{"formula": "ScPO4", "sg": "I-4", "xc": "revPBE+D3(BJ)-ATM", "G_VRH [GPa]": 6.18, "aggregate Young's modulus Y (VRH) [GPa]": 15.15, "elastic tensor component C11 [GPa]": 24.57, "elastic tensor component C12 [GPa]": -7.80, "elastic tensor component C13 [GPa]": 6.90}
{"formula": "ordered W0.75Mo0.25S2", "sg": "P-6m2", "xc": "rVV10", "G_VRH [GPa]": 38.21, "aggregate Young's modulus Y (VRH) [GPa]": 94.38, "elastic tensor component C11 [GPa]": 221.5, "elastic tensor component C12 [GPa]": 53.65, "elastic tensor component C13 [GPa]": 12.91}
{"formula": "BaSrSnTiO6", "sg": "Pmmm", "xc": "rigid-ion Morse (force field)", "G_VRH [GPa]": 90.89, "aggregate Young's modulus Y (VRH) [GPa]": 229.2}
{"formula": "L10 NiCu", "sg": "P4/mmm", "xc": "MACE-MPA-0 (machine-learned potential)", "G_VRH [GPa]": 63.65, "aggregate Young's modulus Y (VRH) [GPa]": 167.6, "elastic tensor component C11 [GPa]": 266.2, "elastic tensor component C12 [GPa]": 57.69, "elastic tensor component C13 [GPa]": 130.6, "elastic tensor component C33 [GPa]": 199.5, "observed": "Cu0.5Ni0.5 (alloy, Fm-3m): Young's modulus = 200 GPa (film, homogeneous annealed foil, (111) texture, in-plane, microtensile test)"}
{"formula": "Co3Ni2Si10", "sg": "C2/m", "xc": "PET-OMat-S (machine-learned potential)", "G_VRH [GPa]": 52.76, "aggregate Young's modulus Y (VRH) [GPa]": 141.9}
{"formula": "TiNbAlC", "sg": "P-6m2", "xc": "PET-MAD-S 1.6 (machine-learned potential)", "G_VRH [GPa]": 120.2, "aggregate Young's modulus Y (VRH) [GPa]": 286.9, "elastic tensor component C11 [GPa]": 312.9, "elastic tensor component C12 [GPa]": 66.16, "elastic tensor component C13 [GPa]": 96.07, "elastic tensor component C33 [GPa]": 261.0}
{"formula": "BiVO4", "sg": "Cmmm", "xc": "SevenNet-l3i5 (machine-learned potential)", "G_VRH [GPa]": 62.93, "aggregate Young's modulus Y (VRH) [GPa]": 165.5}
{"formula": "Ba2YNbO6", "sg": "Fm-3m", "xc": "PET-OMAD-S (machine-learned potential)", "G_VRH [GPa]": 77.30, "aggregate Young's modulus Y (VRH) [GPa]": 195.8, "elastic tensor component C11 [GPa]": 282.3, "elastic tensor component C12 [GPa]": 68.19, "elastic tensor component C44 [GPa]": 62.03, "Poisson's ratio (Voigt–Reuss–Hill average)": 0.266, "observed": "Young's modulus = 217 GPa (nanoindentation)"}
{"formula": "SiSSe", "sg": "P3m1", "xc": "MACE-MPA-0+D3(BJ) (machine-learned potential)", "G_VRH [GPa]": 21.70, "aggregate Young's modulus Y (VRH) [GPa]": 56.53, "elastic tensor component C11 [GPa]": 158.7, "elastic tensor component C12 [GPa]": 56.79, "elastic tensor component C13 [GPa]": 9.48, "elastic tensor component C33 [GPa]": 49.46}
{"formula": "Mg3Zn4O7", "sg": "R3m", "case": "R3m order with 29% unlike pairs", "xc": "MACE-MPA-0 (machine-learned potential)", "G_VRH [GPa]": 44.96, "aggregate Young's modulus Y (VRH) [GPa]": 120.3, "elastic tensor component C11 [GPa]": 203.1, "elastic tensor component C12 [GPa]": 92.91, "elastic tensor component C13 [GPa]": 76.41, "elastic tensor component C33 [GPa]": 215.8}
{"formula": "Ba2HfTe4", "sg": "I4/mmm", "xc": "PET-OMat-S (machine-learned potential)", "G_VRH [GPa]": 15.36, "aggregate Young's modulus Y (VRH) [GPa]": 40.34, "elastic tensor component C11 [GPa]": 70.37, "elastic tensor component C12 [GPa]": 14.74, "elastic tensor component C13 [GPa]": 21.75, "elastic tensor component C33 [GPa]": 66.88}
{"formula": "PdPt2Ni9", "sg": "P4/mmm", "xc": "EAM (force field)", "G_VRH [GPa]": 68.47, "aggregate Young's modulus Y (VRH) [GPa]": 184.1, "elastic tensor component C11 [GPa]": 249.1, "elastic tensor component C12 [GPa]": 172.1, "elastic tensor component C13 [GPa]": 171.0, "elastic tensor component C33 [GPa]": 246.1}
{"formula": "CdMgAl4O8", "sg": "F-43m", "xc": "SevenNet-l3i5 (machine-learned potential)", "G_VRH [GPa]": 74.97, "aggregate Young's modulus Y (VRH) [GPa]": 197.9, "elastic tensor component C11 [GPa]": 240.7, "elastic tensor component C12 [GPa]": 154.5, "elastic tensor component C44 [GPa]": 108.6}
{"formula": "CsKHfF6", "sg": "P3m1", "xc": "WC", "G_VRH [GPa]": 10.53, "aggregate Young's modulus Y (VRH) [GPa]": 28.05, "elastic tensor component C11 [GPa]": 46.78, "elastic tensor component C12 [GPa]": 23.36, "elastic tensor component C13 [GPa]": 18.63}
{"formula": "PbO", "sg": "Fm-3m", "xc": "MACE-MPA-0 (machine-learned potential)", "G_VRH [GPa]": 32.53, "aggregate Young's modulus Y (VRH) [GPa]": 87.44, "elastic tensor component C11 [GPa]": 151.1, "elastic tensor component C12 [GPa]": 64.71, "elastic tensor component C44 [GPa]": 26.86, "Poisson's ratio (Voigt–Reuss–Hill average)": 0.344}
{"formula": "Cu3Sn2Sb2", "sg": "Cm", "xc": "PET-OMat-S (machine-learned potential)", "G_VRH [GPa]": 16.13, "aggregate Young's modulus Y (VRH) [GPa]": 44.86, "Poisson's ratio (Voigt–Reuss–Hill average)": 0.390, "longitudinal sound velocity vl (polycrystalline) [km/s]": 3.406, "polycrystalline transverse sound velocity [km/s]": 1.446, "Debye temperature from elastic wave velocities [K]": 177.4}
{"formula": "NbN", "sg": "Fm-3m", "case": "on the lattice of ZrN", "xc": "PET-OMAD-S (machine-learned potential)", "G_VRH [GPa]": 90.21, "aggregate Young's modulus Y (VRH) [GPa]": 232.6, "elastic tensor component C11 [GPa]": 331.0, "elastic tensor component C12 [GPa]": 110.2, "elastic tensor component C44 [GPa]": 78.80, "Poisson's ratio (Voigt–Reuss–Hill average)": 0.289, "observed": "unstrained NbN (Fm-3m): shear modulus = 165 GPa (Voigt average of elastic constants measured by neutron scattering), Young's modulus = 400 GPa (sound velocity), C11 = 608 GPa (295 K, neutron scattering), C12 = 134 GPa (295 K, neutron scattering), C44 = 117 GPa (295 K, neutron scattering), Poisson's ratio = 0.26 (sound velocity)"}
{"formula": "ZrGe", "sg": "Fm-3m", "xc": "SevenNet-0 (machine-learned potential)", "G_VRH [GPa]": 29.54, "aggregate Young's modulus Y (VRH) [GPa]": 81.16, "elastic tensor component C11 [GPa]": 216.4, "elastic tensor component C12 [GPa]": 52.64, "elastic tensor component C44 [GPa]": 12.45, "Poisson's ratio (Voigt–Reuss–Hill average)": 0.374}
{"formula": "SnHfO4", "sg": "Cmmm", "xc": "MACE-MPA-0 (machine-learned potential)", "G_VRH [GPa]": 92.77, "aggregate Young's modulus Y (VRH) [GPa]": 238.8}
{"formula": "HfRu2VO8", "sg": "P-4m2", "xc": "PET-OMat-S (machine-learned potential)", "G_VRH [GPa]": 41.79, "aggregate Young's modulus Y (VRH) [GPa]": 115.8, "elastic tensor component C11 [GPa]": 283.8, "elastic tensor component C12 [GPa]": 146.7, "elastic tensor component C13 [GPa]": 124.8, "elastic tensor component C33 [GPa]": 190.7}
{"formula": "NiAg9", "sg": "P-6m2", "xc": "MACE-MPA-0 (machine-learned potential)", "G_VRH [GPa]": 29.50, "aggregate Young's modulus Y (VRH) [GPa]": 79.31, "elastic tensor component C11 [GPa]": 131.0, "elastic tensor component C12 [GPa]": 74.65, "elastic tensor component C13 [GPa]": 51.57, "elastic tensor component C33 [GPa]": 146.7}
{"formula": "In2Al3NAs4", "sg": "Cm", "xc": "MACE-MPA-0 (machine-learned potential)", "G_VRH [GPa]": 29.17, "aggregate Young's modulus Y (VRH) [GPa]": 77.36, "Poisson's ratio (Voigt–Reuss–Hill average)": 0.326, "hardness (Vickers, empirical estimate) [GPa]": 4.404, "longitudinal sound velocity vl (polycrystalline) [km/s]": 4.963, "polycrystalline transverse sound velocity [km/s]": 2.521}
{"formula": "PdNiGeSi", "sg": "Pmc21", "xc": "MACE-MPA-0 (machine-learned potential)", "G_VRH [GPa]": 57.81, "aggregate Young's modulus Y (VRH) [GPa]": 151.2, "Poisson's ratio (Voigt–Reuss–Hill average)": 0.308, "longitudinal sound velocity vl (polycrystalline) [km/s]": 5.173, "polycrystalline transverse sound velocity [km/s]": 2.725, "Debye temperature from elastic wave velocities [K]": 374.8}
{"formula": "NiP2O6", "sg": "P-31m", "xc": "SevenNet-0 (machine-learned potential)", "remark": "not the ground state", "G_VRH [GPa]": 85.11, "aggregate Young's modulus Y (VRH) [GPa]": 219.8, "elastic tensor component C11 [GPa]": 381.5, "elastic tensor component C12 [GPa]": 124.6, "elastic tensor component C13 [GPa]": 90.39, "elastic tensor component C33 [GPa]": 250.0}
{"formula": "CdMgSSe", "sg": "Pmm2", "xc": "DFT (PBE)", "G_VRH [GPa]": 16.85, "aggregate Young's modulus Y (VRH) [GPa]": 45.41, "Poisson's ratio (Voigt–Reuss–Hill average)": 0.347, "longitudinal sound velocity vl (polycrystalline) [km/s]": 4.292, "polycrystalline transverse sound velocity [km/s]": 2.077}
{"formula": "NaMgP", "sg": "P4/nmm", "xc": "PET-MAD-S 1.6 (machine-learned potential)", "G_VRH [GPa]": 37.29, "aggregate Young's modulus Y (VRH) [GPa]": 86.29, "elastic tensor component C11 [GPa]": 92.47, "elastic tensor component C12 [GPa]": 5.25, "elastic tensor component C13 [GPa]": 22.16, "elastic tensor component C33 [GPa]": 95.11}
{"formula": "Co3IrSi4", "sg": "R3", "xc": "MACE-MPA-0 (machine-learned potential)", "G_VRH [GPa]": 115.3, "aggregate Young's modulus Y (VRH) [GPa]": 300.2, "elastic tensor component C11 [GPa]": 396.9, "elastic tensor component C12 [GPa]": 165.7, "elastic tensor component C13 [GPa]": 176.5, "elastic tensor component C33 [GPa]": 435.8}
{"formula": "Hf3VN4", "sg": "Imm2", "xc": "PET-OMat-S (machine-learned potential)", "G_VRH [GPa]": 139.4, "aggregate Young's modulus Y (VRH) [GPa]": 355.2, "Poisson's ratio (Voigt–Reuss–Hill average)": 0.274, "longitudinal sound velocity vl (polycrystalline) [km/s]": 6.071, "polycrystalline transverse sound velocity [km/s]": 3.389, "Debye temperature from elastic wave velocities [K]": 505.3}
{"formula": "cubic perovskite KMnF3", "sg": "Pm-3m", "xc": "DFT (PBEsol)", "G_VRH [GPa]": 28.25, "aggregate Young's modulus Y (VRH) [GPa]": 74.60, "highest spin moment of any atom [Bohr magnetons]": 4.064, "Poisson's ratio (Voigt–Reuss–Hill average)": 0.321, "longitudinal sound velocity vl (polycrystalline) [km/s]": 5.548, "polycrystalline transverse sound velocity [km/s]": 2.851, "observed": "shear modulus = 30.96 GPa (cubic perovskite, 298 K, Hill average of single-crystal elastic constants, ultrasonic pulse), ordered moment = 5.1 μB (perovskite, for Mn, neutron diffraction), Poisson's ratio = 0.294 (perovskite, single crystal, 298 K, Hill average of single-crystal constants, ultrasonic pulse), longitudinal speed of sound = 5.62 km/s (perovskite structure, polycrystal), transverse speed of sound = 3.014 km/s (cubic perovskite, 298 K, Hill average of single-crystal elastic constants, ultrasonic pulse)"}
{"formula": "hcp Pt", "xc": "MEAM (force field)", "G_VRH [GPa]": 75.15, "aggregate Young's modulus Y (VRH) [GPa]": 207.4, "elastic tensor component C11 [GPa]": 403.5, "elastic tensor component C12 [GPa]": 241.2, "elastic tensor component C13 [GPa]": 230.2, "elastic tensor component C33 [GPa]": 381.5, "observed": "Pt (Fm-3m): shear modulus = 61 GPa (polycrystal, 291 K, pure, cast), Young's modulus = 172 GPa (in tension)"}
{"formula": "CsLaSn2S6", "sg": "P4/mmm", "xc": "PET-OMat-S (machine-learned potential)", "G_VRH [GPa]": 23.08, "aggregate Young's modulus Y (VRH) [GPa]": 60.58, "elastic tensor component C11 [GPa]": 79.59, "elastic tensor component C12 [GPa]": 51.18, "elastic tensor component C13 [GPa]": 28.44, "elastic tensor component C33 [GPa]": 109.7}
{"formula": "HfZrCSe", "sg": "R3m", "xc": "SevenNet-0 (machine-learned potential)", "G_VRH [GPa]": 71.90, "aggregate Young's modulus Y (VRH) [GPa]": 185.0, "elastic tensor component C11 [GPa]": 235.5, "elastic tensor component C12 [GPa]": 72.29, "elastic tensor component C13 [GPa]": 100.5, "elastic tensor component C33 [GPa]": 300.5}